DFT results

Formula, Space group, Case, Theory, Result, observed
c-BN, -, "(110) surface plane, 6.4 Å thick film", HSE06@PBE, calculated lowest direct bandgap 4.084 eV, "BN (hexagonal (layered), P63/mmc): smallest direct gap = 6.42 eV (film, 300 K, photocurrent excitation spectroscopy)"
orthorhombic YTe3, #63, -, PBE+D3(BJ), calculated band gap 0.00 eV, -
monoclinic TaNbP2, #8, "(010) surface plane, 5.0 Å thick film", r²SCAN+rVV10, WF 4.76 eV, -
trigonal MgZnO2, #156, "(11-20) surface plane, 8.2 Å thick film", PET-MAD-S 1.6+D3(BJ) (machine-learned potential), specific surface energy 1.57 J/m^2, -